Task: estimate the PBEsol result for zinc-blende ZnSe (space group F-43m).
Answer: volume 22.4 A^3/atom
When it is measured, the volume is 22.55 Å³/atom (diffraction).

Q: What does r²SCAN give for NaLuO$_{2}$ (space group No. 166)?
A: The volume is 13.1 A^3/atom.

Task: estimate the r²SCAN result for cobalt(II) tantalate (space group No. 136) (ferromagnetic).
Answer: volume 11.4 A^3/atom
Measurements on CoTa2O6 (P42/mnm) find a volume of 11.43 Å³/atom (diffraction).

Task: estimate the PBE result for FeAl2 (space group Pmmm).
Answer: volume 15.4 A^3/atom

Task: estimate the TPSS result for SnSi$_{2}$ (space group No. 164).
Answer: volume 24.2 A^3/atom

Q: What does r²SCAN give for MnCo$_{2}$ (space group No. 164) (at 7.5 GPa)?
A: The volume is 9.8 A^3/atom.

Q: What does PBE give for Sr$_{2}$MnCoO$_{6}$ (space group No. 123)?
A: The volume is 11.3 A^3/atom.

Task: estimate the PBE result for Zr$_{2}$GeSiO$_{8}$ (space group No. 82) (uniaxial strain ∥ [100]: -1.6%).
Answer: volume 10.4 A^3/atom

Task: estimate the r²SCAN result for InTlBi$_{2}$ (space group No. 156).
Answer: volume 40.0 A^3/atom

Q: What does PBEsol give for Pt$_{3}$Ni$_{3}$Ge$_{2}$Si (space group No. 6)?
A: The volume is 13.3 A^3/atom.

Task: estimate the GFN1-xTB (tight binding) result for Ga$_{5}$AlN$_{6}$ (space group No. 8).
Answer: volume 12.9 A^3/atom

Q: What does rigid-ion Morse (force field) give for ordered Zr$_{0.5}$Ti$_{0.5}$O$_{2}$ (space group No. 166) (at 3 GPa)?
A: The volume is 10.4 A^3/atom.